| formula | symmetry | case | functional | remark | result | experimental value |
|---|---|---|---|---|---|---|
| trigonal CGe7Si6Ta2 | P3m1 | - | GGA-PBEsol | - | formation energy from the elements 0.48 eV/atom | - |
| hexagonal CMoNRu | P-6m2 | - | GGA-PBE | doubtful: it includes the strain energy of another functional's geometry | formation energy from the elements 0.29 eV/atom | - |
| zinc-blende GaSb | F-43m | -0.8% uniaxial strain along [001] | r²SCAN | - | strain energy E_s 0.337 meV per atom; uniaxial tensile stress (negative in compression) -0.481 GPa | - |
| cubic Al4AsN3 | P-43m | - | GGA-PBEsol | - | atomic volume 13.0 Å³/atom | - |
| beta-ClNZr | - | at 4.5 GPa | vdW-DF-cx | - | atomic volume 16.0 Å³/atom | ClNZr (R-3m) at ambient pressure: volume 17.29 Å³/atom (diffraction) |
| CO2 | Pccn | - | HSE06@PBE | - | theoretical band gap 8.16 eV | - |
| tetragonal strontium calcium zirconium oxide (SrCaZr2O6) | P4/mmm | - | r²SCAN+rVV10 | - | theoretical band gap 3.83 eV | - |
| monoclinic zirconium tin sulfide (ZrSnS4) | P2/m | +1% strain applied along the [001] axis | PET-OMAD-S+D3(BJ) (machine-learned potential) | - | atomic volume 21.0 Å³/atom | - |
| HfS7SeSn3 | - | atomically thin sheet, lattice parameters set to TiSn3S7Se values | HSE03 | - | theoretical minimum direct energy gap 1.245 eV | - |
| ilmenite-type LiNbO3 | R-3 | - | GGA-PBE | - | formation energy from the elements -2.57 eV/atom | LiNbO3 (hexagonal, R3c): formation enthalpy -1365.2 kJ/mol (298 K) |
| monoclinic rubidium potassium nickel oxide (Rb2K2Ni3O6) | C2/m | - | PBE+U | - | net spin moment 0.15 μB per atom | - |
| trigonal chromium molybdenum nitride (CrMoN2) | P-3m1 | - | revPBE | - | atomic volume 9.3 Å³/atom | - |
| 4H-SnSe2 | P63mc | -1.5% biaxial strain in the (0001) plane | PBE+D3(BJ) | - | atomic volume 25.1 Å³/atom | unstrained SnSe2 (P-3m1): volume 25.74 Å³/atom (diffraction) |
| Pb2HfTiO6 | Pmm2 | -3% biaxial strain in the (001) plane | SevenNet-l3i5 (machine-learned potential) | - | strain energy E_s 8.615 meV per atom; average in-plane stress (σ_xx + σ_yy)/2 (tensile > 0) -2.284 GPa | - |
| rhombohedral indium gallium arsenide (In4Ga3As7) | R3m | (0001) plane strained biaxially by -3% | HSE06+D4 | - | theoretical band gap 0.53 eV | - |
| cubic Cu-Ni compound CuNi3 | Pm-3m | at 8 GPa | GGA-PBEsol | - | min. optical phonon freq. at Γ (imag. as negative) 221.0 cm-1 | - |